{"formula": "NiAs-type CrSb", "xc": "PBEsol", "volume per atom [Å³ per atom]": 19.3, "lab value": "volume = 19.88 Å³/atom (diffraction)"}
{"formula": "LaAg2Mg", "sg": "Fm-3m", "xc": "PBE", "volume per atom [Å³ per atom]": 24.1}
{"formula": "HfSSe", "sg": "Cm", "xc": "r2SCAN+D3(BJ)", "volume per atom [Å³ per atom]": 23.8}
{"formula": "Mg2CdZnCu2O6", "sg": "Cm", "xc": "PBE", "volume per atom [Å³ per atom]": 12.8}
{"formula": "ZrGeO4", "sg": "I41/a", "xc": "PET-OMAD-S+D3(BJ) (machine-learned potential)", "volume per atom [Å³ per atom]": 10.2, "lab value": "volume = 10.41 Å³/atom (diffraction)"}
{"formula": "Sr2AgAuBi2", "sg": "P-6m2", "xc": "PET-OMAD-S (machine-learned potential)", "volume per atom [Å³ per atom]": 29.0}
{"formula": "LaYAl2O6", "sg": "I-42m", "xc": "PBEsol", "volume per atom [Å³ per atom]": 10.4}
{"formula": "HfGe2N4", "sg": "Fd-3m", "xc": "PET-OMat-S+D3(BJ) (machine-learned potential)", "volume per atom [Å³ per atom]": 11.2}